DFT results

compound  symmetry  system  method  remark  formation energy per atom [eV per atom]  observed
Pd$_{3}$In  Pm-3m  -  r²SCAN+rVV10  doubtful: it includes the strain energy of another functional's geometry  -0.47  Pd3In (I4/mmm): formation enthalpy = -0.5509 eV/atom (powder, 320 K, liquid-tin solution calorimetry)
Mn$_{2}$CoIrPt$_{4}$  P4/mmm  (1,1) superlattice  WC  doubtful: it includes the strain energy of another functional's geometry  -0.17  -
FeMoCoPt  P4/nmm  (1,1) superlattice  BEEF-vdW  -  -0.10  -
HfZrCdC  Amm2  (1,1) superlattice  SOGGA  doubtful: it includes the strain energy of another functional's geometry  -0.63  -
RuSiTe$_{4}$  Pca2$_{1}$  (2,2) superlattice  DFT (r2SCAN)  -  -0.04  -
BaCoRhAs$_{2}$  I-4m2  -  PET-OMat-S (machine-learned potential)  -  -0.69  -
In$_{2}$Se  R-3m  -  DFT (PBEsol)  -  -0.28  -
Gd$_{4}$BiSbO$_{4}$  Pmmn  (2,2) superlattice  hybrid DFT (HSE06)  -  -2.75  -
NiAs-type AlAs  -  -  RPA@r²SCAN  -  -0.36  AlAs (F-43m): formation enthalpy = -116.32 kJ/mol, or -0.60279 eV/atom (298.15 K)
Ir$_{2}$CoNi  I-4m2  -  DFT (PBEsol)  -  0.00  -
MnMoCo$_{2}$Ni$_{4}$  P4/mmm  (1,1) superlattice  WC  doubtful: it includes the strain energy of another functional's geometry  -0.04  -
TaCoNiAl  F-43m  (1,1) superlattice  RPA@PBEsol  doubtful: it includes the strain energy of another functional's geometry  -0.36  -
Ti2CdAu  P21/m  4 + 4 superlattice  DFT (r2SCAN)  -  -0.24  -
WB2  R-3m  -  DFT (r2SCAN)  -  -0.35  -
BaCa$_{2}$Zn$_{2}$In$_{2}$  R-3m  -  rev-vdW-DF2  doubtful: it includes the strain energy of another functional's geometry  -0.36  -
Rb$_{4}$CuAgP$_{2}$  C2/m  (1,1) superlattice  PBEsol+D3(BJ)  doubtful: it includes the strain energy of another functional's geometry  -0.28  -
VSnO$_{4}$  Cmmm  (1,1) superlattice  DFT (PBEsol)  -  -2.02  -
Ni$_{2}$In$_{3}$  P-3m1  -  DFT (r2SCAN)  -  -0.22  formation enthalpy = -103.6 kJ/mol (298.15 K, experimental value quoted from Schmid)
MgZrCo$_{4}$  F-43m  -  DFT (PBEsol)  -  -0.24  -
Sc$_{3}$Bi$_{2}$Te  P-3m1  -  hybrid DFT (HSE06)  -  -1.00  -
LaRhBC  P4/nmm  -  TM  -  -0.44  -
TiPdAu  Cmmm  (1,1) superlattice  DFT (PBEsol)  -  -0.60  -
Zr$_{2}$CoNiGe$_{2}$  Pmc2$_{1}$  (1,1) superlattice  hybrid DFT (HSE06)  -  -0.71  -
Ti$_{4}$Ni$_{3}$Pt$_{3}$  C2/m  (2,2) superlattice  DFT (PBEsol)  -  -0.67  -
NbRuCo  P63/mmc  -  MACE-MPA-0 (machine-learned potential)  -  -0.24  -
α-AgGaO2  R-3m  -  MACE-MPA-0 (machine-learned potential)  -  -1.37  -
RhPt2  I4/mmm  -  MS-B86bl  doubtful: it includes the strain energy of another functional's geometry  -0.01  -
ordered HfTa$_{0.5}$Nb$_{0.5}$Cr$_{4}$  P-4m2  (2,2) superlattice  MACE-MPA-0 (machine-learned potential)  -  -0.11  -
Rb$_{2}$Pt$_{3}$Se$_{2}$S$_{2}$  Cmmm  (2,2) superlattice  DFT (r2SCAN)  -  -0.83  -
ordered CaPd$_{2}$Sn$_{0.5}$Ge$_{0.5}$Si  P4mm  (2,2) superlattice  rMS-RPBEl  doubtful: it includes the strain energy of another functional's geometry  -0.74  -
Au4In4BiSb  P-3m1  1 + 1 superlattice  revTPSS  doubtful: it includes the strain energy of another functional's geometry  -0.05  -
In2SeSH2  Pm  2 + 2 superlattice  MS0  doubtful: it includes the strain energy of another functional's geometry  -0.37  -